r²SCAN predicts that InAlO3 (P63/mmc, no. 194) (+0.75% (0001) biaxial strain) has an electron effective mass of 0.29 m_e.
GGA-PBEsol gives TiWRu2 (P4/mmm, no. 123) (under biaxial strain of +3% in the (001) plane, other dimensions fixed) a density of states within about 0.2 eV of the Fermi level of 0.796 states/eV per atom, a mean Fermi velocity of 3.883 10⁵ m/s, an energy relative to the unstrained cell of 45.43 meV/atom and a mean in-plane stress, positive in tension of 16.48 GPa.
GGA-PBE gives In2AlN3 (P3m1, no. 156) (under biaxial strain of +2% in the (0001) plane, other dimensions fixed) a calculated band gap of 0.27 eV.
PBE0@PBE gives ordered Ga0.75Al0.25N (P-43m, no. 215) (-2% (001) biaxial strain) a calculated smallest direct gap of 4.410 eV. When Ga0.75Al0.25N (alloy, P63mc) is measured, the band gap is 3.95 eV (film, 106 nm, 300 K, spectroscopic ellipsometry).
HSEsol predicts that ordered Sc0.75Al0.25N (Cmmm, no. 65) (+0.8% (001) biaxial strain) has a calculated band gap of 1.27 eV.
GGA-PBEsol gives Mo2Co3Ni3 (P4mm, no. 99) a calculated band gap of 0.00 eV.
GGA-PBEsol predicts that In2Ga2As3P (P3m1, no. 156) (+3% (10-10) biaxial strain) has a lattice constant c of 13.97 Å, a density of 5.039 g/cm³, a mean distance to the nearest neighbour of 2.508 Å, a shortest distance from As to its first shell of neighbours of 2.498 Å, a longest distance from As to its first shell of neighbours of 2.697 Å and a strain normal to the (10-10) plane of -1.899 %.
PET-OMat-S+D3(BJ) (machine-learned potential) predicts that chalcopyrite copper indium diselenide has a volume of 24.3 Å³/atom. In experiments on it, the volume is 24.24 Å³/atom (diffraction).
GGA-PBE predicts that tausonite (strontium titanate) (under biaxial strain of +4.5% in the (001) plane, other dimensions fixed) has an energy relative to the unstrained cell of 54.79 meV/atom and a mean in-plane stress, positive in tension of 14.20 GPa.
LAK predicts that Ti2VS2Se4 (P3m1, no. 156) has a density of states within about 0.2 eV of the Fermi level of 0.267 states/eV per atom, a spin polarisation near the Fermi level of 49.75 % and a largest spin moment on one atom of 1.355 μB.
GGA-PBE predicts that Ba2TiRuO6 (P4/mmm) (-1% biaxial strain in the (001) plane) has a volume of 12.9 Å³/atom.
LDA (VWN) gives TiCoNi2Al2 (P3m1) (+3% biaxial strain in the (0001) plane, other dimensions held) a calculated band gap of 0.00 eV.
DFT-LDA gives IrRhAl2 (P4/mmm) (+1% biaxial strain in the (001) plane) a density of states within about 0.2 eV of the Fermi level of 0.278 states/eV per atom, a mean Fermi velocity of 4.486 10⁵ m/s, an energy relative to the unstrained cell of 3.035 meV/atom and a mean in-plane stress, positive in tension of 3.750 GPa.
DFT-LDA gives WS2 (tungsten disulfide) (P63/mmc, no. 194) (+1.2% (0001) biaxial strain) (remark: without LO-TO splitting) a highest zone-center phonon of 439 cm-1. Experimentally, unstrained WS2 (P63/mmc) has a highest zone-centre phonon of 438.3 cm⁻¹ (powder, 300 K, infrared reflectance).
GGA-PBE gives InBPAs (P3m1, no. 156) (remark: doubtful: it includes the strain energy of another functional's geometry) a formation energy of 0.16 eV/atom.
r²SCAN predicts that SnSi2Ge3 (I-4m2, no. 119) has a hole mass (harmonic mean over directions) of 0.108 m_e, a shear modulus (Hill average) of 51.90 GPa, a Young's modulus (Hill average) of 125.8 GPa, an elastic constant C11 of 149.8 GPa and an elastic constant C12 of 20.78 GPa.